Calculated properties

crystal	space group	case	experiment	functional	remark	volume [Å³/atom]
Cd3ZnS2Te2	#160	-	-	optB88-vdW	-	29.5
intermetallic HgSnBi2	#225	P = 4.5 GPa	-	DFT-PBEsol	-	25.8
V4Te3Se5	#6	-	-	DFT-r2SCAN	-	21.6
intermetallic FePd6Ir	#123	-	-	DFT-PBEsol	-	14.2
Ta4SnC2Se	#187	-	-	PET-MAD-S 1.6 (machine-learned potential)	-	15.1
vacancy-ordered double perovskite cesium tellurium chloride	-	-	volume 31.69 Å³/atom (diffraction)	DFT-r2SCAN	-	32.6
Ca2SrAl2As4	C2/m	-	-	PET-MAD-S 1.6 (machine-learned potential)	-	24.9
MnGe4S5	#79	-	-	DFT-PBEsol	not the ground state	18.6
TiVO4	Pmc21	-	-	DFT-r2SCAN	-	11.0
intermetallic PtRh3Cu2Al10	#38	-	-	DFT-r2SCAN	-	13.9
Pb3GeO8	P2	-1.5% biaxial strain in the (001) plane	-	DFT-PBEsol	-	12.4
zircon-type hafnium silicate	-	ε_[110] = -0.75%, uniaxial	unstrained HfSiO4 (I41/amd): volume 10.73 Å³/atom (diffraction)	DFT-r2SCAN	-	10.7
ZrNb3Si2	Fmm2	-	-	DFT-r2SCAN	-	16.9
Sr2AgSb	Fm-3m	-	-	WC	-	30.0
C8O4Te2	#29	-	-	r²SCAN+D3(BJ)	-	16.1
MgPbSSe	#187	(0001) plane strained biaxially by -0.8%	-	PET-MAD-S 1.6+D3(BJ) (machine-learned potential)	-	22.9